CsSb2O3Br [R3m] was studied in r2SCAN+rVV10, where its calculated band gap equals 3.43 eV. SnMnCa₃Te₂ [#129] was studied in r2SCAN, where its formation energy equals -1.32 eV per atom. defect chalcopyrite Ga₂ZnS₄ was studied in HSE06, where its bulk modulus in HSE06 equals 48 GPa, its shear modulus in HSE06 equals 30 GPa and its Young's modulus in HSE06 equals 75 GPa. PdMnF₆ [#225] was studied in PBE, where its volume equals 15.7 Å³ per atom. Within HSE06, SrN₆ [#140] is found to have a calculated least direct gap of 4.21 eV. Within HSE06, Lu2Bi2Hf3S12 [C2/m] is found to have a calculated band gap of 1.96 eV. Within HSE06, NaCoC₂O₆ [#146] is found to have a calculated band gap of 4.12 eV. Within r2SCAN+rVV10, ScSeI [P4/nmm] is found to have a formation energy of -1.58 eV per atom. InTi₃ [#225] was studied in r2SCAN, where its formation energy equals -0.14 eV per atom. Within r2SCAN+U, VAl₃O₆ [#146] is found to have a shear modulus of 124 GPa and a Young's modulus of 320 GPa. CaPtO3 [R-3] was studied in vdW-DF3-opt2, where its magnetic moment equals 0.00 μB per atom. Li₃PS₄ [#26] was studied in r2SCAN, where its volume equals 19.6 Å³ per atom. Within r2SCAN+rVV10, HfThTe₄ [#10] is found to have a formation energy of -1.13 eV per atom. Ni₄TiMg [#216] was studied in r2SCAN, where its formation energy equals -0.29 eV per atom. NiZr₂As [#11] was studied in r2SCAN, where its formation energy equals -0.93 eV per atom. Within r2SCAN+U, MnRbCl₄ [#148] is found to have a volume of 28.2 Å³ per atom. When Na3AsS3 (P213) is measured, the volume is 22.45 Å³/atom (diffraction). Na₃AsS₃ [#161] was studied in r2SCAN+rVV10, where its volume equals 21.5 Å³ per atom. Within PBEsol+DMFT at 600 K, paramagnetic, BaVO3 [P63/mmc] (double counting: following, kelvin: 600) is found to have a paramagnet's gap by DMFT of 0.0 eV, a mass enhancement by DMFT of 1.9, an electronic heat capacity coefficient γ by DMFT, per formula unit of 13.3 mJ/(mol K²), a paramagnet's largest lasting local moment along one axis by DMFT of 0.6 μB and a largest instantaneous local moment along one axis by DMFT of 1.59 μB. Within r2SCAN+rVV10, TcPaP [#194] is found to have a volume of 18.0 Å³ per atom. A15 SnNb₃ was studied in PBE, where its magnetic moment equals 0.00 μB per atom. Within HSE06, AlIn₂NaF₆ [#225] is found to have a calculated least direct gap of 4.13 eV. AgLiS [#129] was studied in r2SCAN, where its magnetic moment equals 0.00 μB per atom. In the lab, FeBiO3 (R3c) shows an ordered moment of 3.75 μB (for Fe) and a saturation magnetisation of 0.01488 T (film, 298 K, weak ferromagnetism, maximum field 2387 kA/m). Within r2SCAN+U, FeBiO₃ [#160] is found to have a largest atomic moment of 3.88 μB, a magnetisation of 0.00 T and a lead of parallel spins over the best other order of -228 meV per magnetic atom. Within r2SCAN, URhGe [P-62m] is found to have a formation energy of -0.72 eV per atom. KCsSe [#189] was studied in HSE06, where its calculated band gap equals 2.67 eV. As measured, YbLiF4 (I41/a) has an ordered moment of 1.9 μB (for Yb, give or take 0.1, at 0.05 K, by neutron diffraction, on a powder). tetragonal YbLiF₄ was studied in r2SCAN (remark: the magnetic order is undecided), where its largest atomic moment equals 0.97 μB, its magnetisation equals 0.17 T and its lead of parallel spins over the best other order equals 0.0 meV per magnetic atom. AgYTe₂ [#166] was studied in HSE06, where its calculated band gap equals 1.52 eV. Within PET-OMAD, Reuss's bound at 300 K (on a structure that the potential relaxed and DFT didn't), Co2Nb4O13 [C2/m] is found to have a Reuss bulk modulus at 300 K by a learned potential of 171 GPa. NiCuAgF₆ [#146] was studied in r2SCAN+U, where its magnetic moment equals 0.00 μB per atom. FeAgLa₂O₆ [#14] was studied in r2SCAN+U, where its formation energy equals -2.41 eV per atom. YMgBC2 [C2/m] (no spin) was studied in r2SCAN, where its formation energy equals -0.36 eV per atom. Ti3B5C [P-62m] was studied in r2SCAN, where its shear modulus equals 243 GPa and its Young's modulus equals 560 GPa.